Within revPBE, TiNiCl$_6$ (#146) ((0001) biaxial strain, ε = -1.5%) is found to have a largest spin moment on one atom of 1.417 μB.
Ga$_4$Mn (#229) was studied in DFT-LDA, where its largest spin moment on one atom equals 1.155 μB. In experiments on it, the ordered moment is 0.8 μB (for Mn, at 1.5 K, by neutron powder diffraction, on a polycrystal).
Within r2SCAN meta-GGA, Ruddlesden–Popper Co$_2$Sr$_3$O$_5$Cl$_2$ (uniaxial [110] strain of -0.75%) (remark: doubtful) is found to have a largest spin moment on one atom of 2.688 μB.
CrSr$_4$O$_6$ (#15) was studied in PBE+U, where its largest spin moment on one atom equals 2.100 μB.
Within DFT (PBE), YFe2Co (R-3m) is found to have a largest spin moment on one atom of 2.360 μB.
Within DFT (PBEsol), As$_2$FeGaO$_6$ (#146) (in the unit cell of Sb$_2$FeGaO$_6$) is found to have a largest spin moment on one atom of 3.948 μB.
An isolated sheet of CoC$_2$N$_2$S$_2$ (in-plane uniaxial ε = +6%, ⊥ shortest lattice translation) was studied in DFT (PBEsol), where its largest spin moment on one atom equals 0.845 μB.
Within PBE+U, Re$_2$MnBa$_4$O$_{12}$ (#166) is found to have a largest spin moment on one atom of 4.570 μB.
Within r2SCAN meta-GGA, Cr$_9$Ag$_2$O$_{19}$ (#12) is found to have a largest spin moment on one atom of 2.550 μB.
Within PBE+U, CrInNi$_2$O$_5$ (#63) is found to have a largest spin moment on one atom of 3.090 μB.
Within DFT (PBE), VRbCl$_3$ (#194) is found to have a largest spin moment on one atom of 2.605 μB. Measurements on VRbCl3 (P63/mmc) find an ordered moment of 2.31 μB (for V, neutron diffraction).
FeCu$_2$SiTe$_4$ (#42) ((001) biaxial strain, ε = +1.6%) was studied in DFT (PBEsol), where its largest spin moment on one atom equals 2.824 μB, its energy relative to the unstrained cell equals 2.575 meV/atom and its mean in-plane stress, positive in tension equals 1.071 GPa.
Within WC, rock-salt erbium phosphide (remark: not the ground state) is found to have a largest spin moment on one atom of 2.671 μB. Experiment gives it an ordered moment of 5.7 μB (for Er).
NiMnCl$_2$I$_2$ (#8) (uniaxial [001] strain of +1.6%) was studied in rev-vdW-DF2, where its largest spin moment on one atom equals 4.354 μB, its energy relative to the unstrained cell equals 0.826 meV/atom and its uniaxial stress, positive in tension equals 0.762 GPa.
Within optB88-vdW, FeC$_2$N$_2$S$_2$ (#2) is found to have a largest spin moment on one atom of 1.820 μB. Experiment gives FeC2N2S2 (C2/m) an ordered moment of 4.95 μB (for Fe, 10 K, neutron powder diffraction).
FeCdCuF$_6$ (#163) was studied in r2SCAN meta-GGA, where its largest spin moment on one atom equals 4.120 μB.
Within PBE+U, Ta$_2$FeCsO$_7$ (#26) is found to have a largest spin moment on one atom of 4.250 μB.
Within r2SCAN meta-GGA, Ga$_2$V$_2$Rb$_2$O$_7$ (#44) is found to have a largest spin moment on one atom of 1.690 μB.
WZrCuO$_6$ (#102) ((110) biaxial strain, ε = +2%) was studied in DFT (PBE), where its largest spin moment on one atom equals 0.771 μB.
Within r2SCAN meta-GGA, Rb4YCoO5 (Cmcm) is found to have a largest spin moment on one atom of 2.920 μB.
Mn$_2$Ca$_4$O$_7$ (#64) was studied in PBE+U, where its largest spin moment on one atom equals 3.700 μB.
CuFeLa$_4$O$_8$ (#65) (+1.6% biaxial strain in (010), no Poisson relaxation) was studied in DFT (PBEsol), where its largest spin moment on one atom equals 2.687 μB, its energy relative to the unstrained cell equals 7.543 meV/atom and its mean in-plane stress, positive in tension equals 5.474 GPa.
Li4CuCoO4 (P2/m) (+1% biaxial strain in the (001) plane, other dimensions held) was studied in DFT (PBE), where its largest spin moment on one atom equals 0.994 μB, its energy relative to the unstrained cell equals 1.264 meV/atom and its mean in-plane stress, positive in tension equals 2.581 GPa.
Within r2SCAN meta-GGA, LiCrS2 (C2/m) (+0.8% biaxial strain in the (001) plane) is found to have a largest spin moment on one atom of 2.881 μB. Experiment gives unstrained LiCrS2 (P-3m1) an ordered moment of 2.26 μB (for Cr, powder neutron diffraction).
Within r2SCAN meta-GGA, Mn$_6$O$_5$F$_7$ (#5) is found to have a largest spin moment on one atom of 4.040 μB.
Within r2SCAN meta-GGA, TaCrSr$_3$O$_7$ (#107) is found to have a largest spin moment on one atom of 2.770 μB.
Within DFT (PBE), CrAgTe$_2$ (#160) (+3% biaxial strain in (0001), no Poisson relaxation) is found to have a largest spin moment on one atom of 3.150 μB, an energy relative to the unstrained cell of 14.09 meV/atom and a mean in-plane stress, positive in tension of 2.643 GPa.
Within HSE06 hybrid DFT, Fe6Zn2BN (P4/mmm) is found to have a largest spin moment on one atom of 2.693 μB.
Within r2SCAN meta-GGA, ilmenite-type MnSnO3 (R-3) (-1.5% biaxial strain in the (0001) plane) is found to have a largest spin moment on one atom of 4.521 μB, an energy relative to the unstrained cell of 5.785 meV/atom and a mean in-plane stress, positive in tension of -5.040 GPa.
An isolated sheet of nickel chloride (NiCl$_2$) was studied in DFT (PBEsol), where its largest spin moment on one atom equals 1.441 μB.
Within r²SCAN0+D4, NdNaS$_2$ (#166) ((0001) biaxial strain, ε = +1%) is found to have a largest spin moment on one atom of 2.991 μB.
Within PBE+U, Na2Mn3InO8 (R-3m) is found to have a largest spin moment on one atom of 3.570 μB.